Simulation summary

MnMoPt6 (P4/mmm) was studied in r2SCAN meta-GGA, where its formation energy equals -0.40 eV/atom.
CaGe2IrLa (C2/m) was studied in r2SCAN meta-GGA, where its formation energy equals -0.82 eV/atom.
Within r2SCAN+rVV10, CdLuRbTe3 (Cmcm) is found to have a formation energy of -1.21 eV/atom.
Within r2SCAN+rVV10, Br9Cs3Pb2 (P-3m1) is found to have a formation energy of -1.35 eV/atom.
Within r2SCAN+rVV10, C18H17NO4 (P21) is found to have a formation energy of -0.20 eV/atom.
YPaSe4 (C2/m) was studied in r2SCAN+rVV10, where its formation energy equals -1.77 eV/atom.
Within r2SCAN meta-GGA, RbNbMoO6 (P3) is found to have a formation energy of -2.45 eV/atom.
BaBi2OSc2 (P4/mmm) was studied in r2SCAN+rVV10, where its formation energy equals -1.78 eV/atom.
Within r2SCAN+rVV10, Br6K4Sn (R-3c) is found to have a formation energy of -1.66 eV/atom.
Within r2SCAN meta-GGA, Nb2MoZn (P4/mmm) is found to have a formation energy of -0.09 eV/atom.
Within r2SCAN meta-GGA, BaCa2Ga2Al3 (P63/mmc) is found to have a formation energy of -0.47 eV/atom.
Within r2SCAN meta-GGA, Li2O4W-I is found to have a formation energy of -2.42 eV/atom. In experiments on it, the formation enthalpy is -1603.7 kJ/mol (hexagonal, 298 K).
Within r2SCAN+rVV10, AgBr9Cs3Mg2 (P-3m1) is found to have a formation energy of -1.58 eV/atom.
Within r2SCAN+rVV10, C10H7Br2NO3S (P-1) is found to have a formation energy of -0.20 eV/atom.
BaCaLa2 (P4mm) was studied in r2SCAN meta-GGA, where its formation energy equals 0.06 eV/atom.
Within r2SCAN meta-GGA, GeNi6Y12 (Im-3) is found to have a formation energy of -0.35 eV/atom.
spinel MgO4Rh2 (Fd-3m) was studied in r2SCAN meta-GGA, where its formation energy equals -1.50 eV/atom.
C16H10F8I2O3S (P-1) was studied in r2SCAN+rVV10, where its formation energy equals -0.53 eV/atom.
Cu4PdTi (F-43m) was studied in r2SCAN meta-GGA, where its formation energy equals -0.21 eV/atom.
Within r2SCAN meta-GGA, Ag4Ga2In2Mg3 (P-3m1) is found to have a formation energy of -0.09 eV/atom.
C6H19N7O4 (P-1) was studied in r2SCAN+rVV10, where its formation energy equals -0.49 eV/atom.
FrLiSO4 (Pnma) was studied in r2SCAN meta-GGA, where its formation energy equals -2.04 eV/atom.
Rh5Sc2Si (Pbam) was studied in r2SCAN meta-GGA, where its formation energy equals -0.93 eV/atom.
NaSr3Cl7 (Cmcm) was studied in r2SCAN+rVV10, where its formation energy equals -2.73 eV/atom.
Cu3Sc3Zn8 (Immm) was studied in r2SCAN meta-GGA, where its formation energy equals -0.28 eV/atom.
Hf3Cu2Al7 (R-3m) was studied in r2SCAN meta-GGA, where its formation energy equals -0.40 eV/atom.
Within r2SCAN meta-GGA, Ca2Cu4PSi3 (P4mm) is found to have a formation energy of -0.52 eV/atom.
HfPd (Pm-3m) was studied in r2SCAN meta-GGA, where its formation energy equals -0.60 eV/atom. Experiment gives HfPd (Cmcm) a formation enthalpy of -134.8 kJ/mol, or -0.6986 eV/atom (high-temperature mixing calorimetry at 1400 K).
MnS4V2 (C2/m) was studied in r2SCAN meta-GGA, where its formation energy equals -1.20 eV/atom.
Within r2SCAN+rVV10, AgKPaTe3 (Cmcm) is found to have a formation energy of -0.98 eV/atom.
As2Ru3V2 (R3m) was studied in r2SCAN meta-GGA, where its formation energy equals -0.32 eV/atom.
Within r2SCAN meta-GGA, InN2Ti3 (P63/mmc) is found to have a formation energy of -1.45 eV/atom.